Simulation summary

* Al1 In1 O3 (space group #12): DFT-PBE CBM effective mass 0.25 m_0
* α-cesium lead bromide: SevenNet-0 (machine-learned potential) cell volume per atom 43.4 A^3/atom; vs experiment: volume 40.45 Å³/atom (diffraction)
* Hf1 Pt1 S4 (space group #10), -3.6% biaxial strain in the (100) plane: SevenNet-0+D3(BJ) (machine-learned potential) cell volume per atom 18.3 A^3/atom
* Fe2 Mn1 Ni1 (space group #47): DFT-PBE (remark: doubtful) cell parameter a 2.501 Å, unit cell dimension b 3.611 Å, unit-cell parameter c 4.995 Å, calculated density 8.296 g/cc, average nearest-neighbor distance ⟨dNN⟩ 2.488 Å
* IrCu2Al3 (space group Fmm2), on the lattice of CoCu2Al3: DFT-PBEsol DOS near EF (about ±0.2 eV) 0.346 states/eV per atom
* HfSSe (space group R3m), +1% uniaxial strain along [1-100]: DFT-PBE cell volume per atom 24.9 A^3/atom
* Mo1 O6 W1 (space group #11), -3% uniaxial strain along [001]: DFT-PBE first-shell O bond distance (max.) 1.911 Å, mean transverse strain ε_trans 0.852 %
* Co4 Ge1 Si3 (space group #146): PET-OMAD-S (machine-learned potential) cell volume per atom 10.9 A^3/atom
* Br1 Ni2 P1 (space group #160): DFT (LDA) magnetic moment per atom 0.06 μ_B/atom
* Ag1 Au1 Pb3 (space group #5), -4.5% uniaxial strain along [001], other dimensions held: DFT-PBEsol (remark: doubtful) strain energy per atom 12.52 meV atom⁻¹
* C1 N1 Zr3 (space group #148), -0.8% uniaxial strain along [0001]: PET-MAD-S 1.6 (machine-learned potential) cell volume per atom 14.9 A^3/atom
* half-Heusler NbCoSb: LDA (VWN) DOS near EF (about ±0.2 eV) 1.459 states/eV per atom, average Fermi velocity 2.045 10⁵ m/s
* Cu3 Ga5 Gd2 (space group #72): PBE+U highest spin moment of any atom 6.930 μ_B
* Ga2 Pt3 Sn2 (space group #8): DFT-PBE calculated energy band gap 0.00 eV
* tungsten digermanide (space group #139): PBE+SOC DOS near EF (about ±0.2 eV) 0.276 states/eV per atom, average Fermi velocity 4.540 10⁵ m/s
* Al1 F1 S2 Sr1 (space group #123): DFT-PBEsol E_f -2.09 eV atom⁻¹
* Cu3 Nb1 S2 Se2 (space group #35), -1% biaxial strain in the (001) plane: DFT (r2SCAN) cell parameter a 7.685 Å, unit cell dimension b 7.929 Å, unit-cell parameter c 5.589 Å, calculated density 4.930 g/cc, average nearest-neighbor distance ⟨dNN⟩ 2.349 Å, shortest bond length from Se to its first coordination sphere 2.439 Å
* La2PtSiO6 (space group P4/mmm): DFT-PBE (remark: doubtful) DOS near EF (about ±0.2 eV) 0.100 states/eV per atom
* Ca2 O4 Ta1 (space group #64): DFT (r2SCAN) E_f -3.07 eV atom⁻¹
* Ba2 Nb1 O6 Sn1 (space group #123), -1.5% biaxial strain in the (001) plane: DFT-PBE DOS near EF (about ±0.2 eV) 0.298 states/eV per atom
* Bi2 In3 Sb1 (space group #156): PET-OMAD-S (machine-learned potential) E_f 0.01 eV atom⁻¹
* cupric oxide (space group #166), on the lattice of NiO: DFT (LDA) DOS near EF (about ±0.4 eV) 0.639 states/eV per atom
* hafnium nitride iodide, freestanding sheet, +2% biaxial strain in its plane: HSEsol electron affinity 3.95 eV
* Ga1 In3 O6 (space group #146), +2% biaxial strain in the (0001) plane: DFT (r2SCAN) mh* (harmonic average over directions) 2.636 m_0, strain energy per atom 10.32 meV atom⁻¹, mean in-plane stress σ∥ (positive = tensile) 6.965 GPa
* C2 Si1 Sn1 (space group #156): PBE+D3(BJ) E_f 0.44 eV atom⁻¹
* S3 Se1 Sn2 (space group #6): DFT (LDA) cell volume per atom 22.6 A^3/atom
* NbRh (space group P4/mmm): optB88-vdW cell volume per atom 16.0 A^3/atom; vs experiment: volume 15.38 Å³/atom (diffraction)
* Ni1 O6 Ti2 Zn1 (space group #146), -3% uniaxial strain along [1-100]: DFT-PBEsol cell volume per atom 9.9 A^3/atom
* NaP (space group P4/mmm): LDA+SOC (remark: doubtful: it includes the strain energy of another functional's geometry) E_f -0.13 eV atom⁻¹
* Mg2 O5 Zn3 (space group #166), at 6 GPa: DFT (r2SCAN) CBM effective mass 0.30 m_0
* As2 Te3 Y4 (space group #187): DFT-PBE (remark: without LO-TO splitting) highest phonon wavenumber at q = 0 (without LO–TO splitting) 211 cm^-1
* Mg4ZnO5 (space group I4/mmm): DFT (r2SCAN) mh* (harmonic average over directions) 0.866 m_0